Computed values

At the PET-OMat-S (machine-learned potential) level, Sn2Si3 (C2/m) shows a ΔE_f of 0.12 eV atom⁻¹.
According to PET-OMat-S (machine-learned potential), Ni2Ge3 (P-3m1) has a ΔE_f of -0.08 eV atom⁻¹.
According to PBE+D3(BJ), GaS (#166) has a ΔE_f of -0.73 eV atom⁻¹. When GaS (P63/mmc) is measured, the formation enthalpy is -210 kJ/mol (298 K).
At the PBE+U level, BaSr3V4O12 (#123) shows a ΔE_f of -2.88 eV atom⁻¹.
According to PBE+U, Mn6ZrO8 (#166) has a ΔE_f of -2.29 eV atom⁻¹.
According to MACE-MPA-0 (machine-learned potential), WVSSe3 (#156) (remark: doubtful: it includes the strain energy of another functional's geometry) has a ΔE_f of -0.65 eV atom⁻¹.
According to PBEsol, Au4InSb (#146) has a ΔE_f of -0.05 eV atom⁻¹.
According to MACE-MPA-0 (machine-learned potential), AgAlCr4S8 (F-43m) has a ΔE_f of -0.72 eV atom⁻¹.